Calculated properties

Sc3GaC [Pm-3m] by r2SCAN => bulk modulus 108 GPa
K$_{2}$CuAs [Cmcm] by r2SCAN+rVV10 => net magnetic moment μ 0.0 Bohr magnetons per atom
chalcopyrite zinc silicon diarsenide by an optimally tuned hybrid (PBE-based) => short-range HFX fraction α$_{SR}$ (tuned) 26.4 %, Wannier spread Ω of the orbital used for tuning 3.43 Å²
ScTe [P63/mmc] by r2SCAN+rVV10, from the optical spectrum => intraband plasma energy ħω_p 2.33 eV
HgCdAsBr [Pmma] by r2SCAN+rVV10 => formation energy per atom -0.4 eV per atom
KIrSe$_{2}$ [P-3m1] by r2SCAN => max. principal κ$_{L}$ (300 K, BTE, r2SCAN) 12.26 W/m-K
Bi$_{10}$Te$_{3}$ (0001) [R-3m] by r2SCAN+D4 => surface energy σ 0.2 J m-2
LaTiOSe$_{2}$ [C2/m] by r2SCAN => maximum on-site magnetic moment 0.73 Bohr magnetons, saturation magnetization 0.00 T, energy of the lowest non-ferromagnetic order relative to the ferromagnetic state -5 meV per magnetic atom
2H-silver gallate by r2SCAN => volumetric mass density 7.27 g/cc, signed distance to the hull of all other phases (positive above) -63 meV per atom, cohesive energy of the solid 4.27 eV per atom
Na4TiO4 [P-1] by r2SCAN => formation energy per atom -2.3 eV per atom
NbAs [I41md] by r2SCAN+rVV10 => mean atomic volume 17 Å³ per atom [lab value: volume 17.39 Å³/atom (diffraction)]
ErIrGe [Pnma] by r2SCAN => formation energy per atom -1.0 eV per atom
CrAsS$_{3}$ [P-1] by r2SCAN+rVV10 (remark: without scattering by spins) => lattice thermal conductivity along the a axis at 300 K from the Boltzmann transport equation with r2SCAN 7.11 W/m-K, b-axis κ$_{l}$ at T = 300 K obtained by solving the BTE with the r²SCAN functional 7.64 W/m-K, c-axis phonon thermal conductivity κ$_{ph}$ at T = 300 K (Boltzmann transport equation, r²SCAN meta-GGA) 2.85 W/m-K, isotropic average of the lattice thermal conductivity tensor at 300 K without isotopic disorder (phonon Boltzmann equation, r2SCAN meta-GGA) 5.40 W/m-K, max. principal κ$_{L}$ (300 K, BTE, r2SCAN) 7.73 W/m-K
cubic antiperovskite Mg$_{3}$SbN by r2SCAN => mean atomic volume 16 Å³ per atom
Sc$_{3}$Zr$_{2}$Sb$_{3}$ (10-10) [P6$_{3}$/mcm] by r2SCAN+rVV10 => surface energy σ 1.4 J m-2
SrAg$_{2}$Si$_{2}$ (103) [I4/mmm] by r2SCAN => work function φ 3.7 eV
Pd$_{6}$HgTe$_{2}$ [I-4m2] by r2SCAN+rVV10 => mean atomic volume 20 Å³ per atom
Dy$_{2}$Se$_{2}$S [Pnma] by r2SCAN+rVV10 => formation energy per atom -2.2 eV per atom
MgSO3 [Pnma] by r2SCAN => lattice thermal conductivity along the a axis at 300 K from the Boltzmann transport equation with r2SCAN 6.35 W/m-K, b-axis κ$_{l}$ at T = 300 K obtained by solving the BTE with the r²SCAN functional 8.31 W/m-K, c-axis phonon thermal conductivity κ$_{ph}$ at T = 300 K (Boltzmann transport equation, r²SCAN meta-GGA) 7.05 W/m-K, cutoff MFP giving half of the total lattice thermal conductivity at 300 K by the BTE with the r2SCAN meta-GGA 15.5 nm, isotropic average of the lattice thermal conductivity tensor at 300 K without isotopic disorder (phonon Boltzmann equation, r2SCAN meta-GGA) 7.33 W/m-K, fractional four-phonon contribution to the inverse lifetime of heat-carrying phonons at 300 K from Boltzmann transport theory at the r2SCAN level 7.3 %
rhombohedral tetraaluminium tricarbide [R-3m] by r2SCAN+rVV10 => formation energy per atom -0.2 eV per atom [lab value: formation enthalpy -209 kJ/mol (298 K)]
Ga$_{5}$As$_{3}$Se$_{3}$ [Cm] by r2SCAN => high-frequency dielectric constant ε$_{∞}$ (r2SCAN) 9.17
Ca2V3O8 [C2/m] by Boltzmann equation in the hybrid HSE06 (remark: without scattering by spins, k-mesh untested) => κ$_{L}$ anisotropy (max/min) at 300 K from the HSE06 phonon BTE 1.21, lattice thermal conductivity along the least conductive direction at 300 K (BTE, HSE06) 4.73 W/m-K, average lattice thermal conductivity at 300 K (HSE06) 5.13 W/m-K
Ba2AlV2F11 [P32] by r2SCAN+U => modulus of elasticity in shear 23 GPa, Young modulus 61 GPa
Mg$_{5}$Cd$_{2}$In$_{5}$ [C2/m] by r2SCAN => modulus of elasticity in shear 13 GPa, Young modulus 36 GPa